We ran PBE0 on wurtzite zinc selenide in P6_3mc (at 1 GPa) and found that its theoretical direct gap Eg,dir is 3.059 eV. As measured, ZnSe (wurtzite, P63mc) at ambient pressure has a band gap of 2.8 eV (0 K, direct). When Au2In in Fd-3m is calculated with DFT (PBEsol), the theoretical VBM–CBM gap is 0.0 eV. When MgP in I4/mmm is calculated with PET-OMat-S+D3(BJ) (machine-learned potential), the volume is 24 Å³/atom. We ran r2SCAN meta-GGA on anti-NiAs-type niobium nitride (at 5 GPa) (remark: without LO-TO splitting) and found that its highest phonon wavenumber at q = 0 (without LO–TO splitting) is 680 cm^-1. We ran DFT (PBEsol) on AlInN4Sc2 in C2/m (remark: doubtful) and found that its CBM effective mass is 0.62 mₑ. We ran HSE06 hybrid DFT on KSTl in P3m1 (remark: without LO-TO splitting) and found that its highest phonon wavenumber at q = 0 (without LO–TO splitting) is 212 cm^-1. When barium sulfate (BaSO4) in I4_1/amd is calculated with DFT-LDA (remark: without LO-TO splitting), the highest phonon wavenumber at q = 0 (without LO–TO splitting) is 1119 cm^-1. In the lab, BaSO4 (Pnma) shows a highest zone-centre phonon of 1166 cm⁻¹ (295 K, Raman spectroscopy). When Ag2I4Se in I4/m is calculated with r2SCAN meta-GGA, the ΔHf is -0.3 eV/atom. We ran MACE-MPA-0+D3(BJ) (machine-learned potential) on yttrium tantalate (YTaO4) in Cmc2_1 and found that its compression modulus is 113 GPa. When tiemannite (mercury selenide) ((110) in-plane biaxial strain of +2%, no out-of-plane cell relaxation) is calculated with SCAN, the strain energy per atom is 7.853 meV per atom and the mean in-plane stress σ∥ (positive = tensile) is 2.140 GPa. When Br4ClGa2I in P1 is calculated with r²SCANh+SOC, the theoretical direct gap Eg,dir is 3.002 eV. When Br6K3Lu in C2/m (at the lattice parameters of K3LaBr6) is calculated with HSE06 hybrid DFT, the theoretical VBM–CBM gap is 5.3 eV.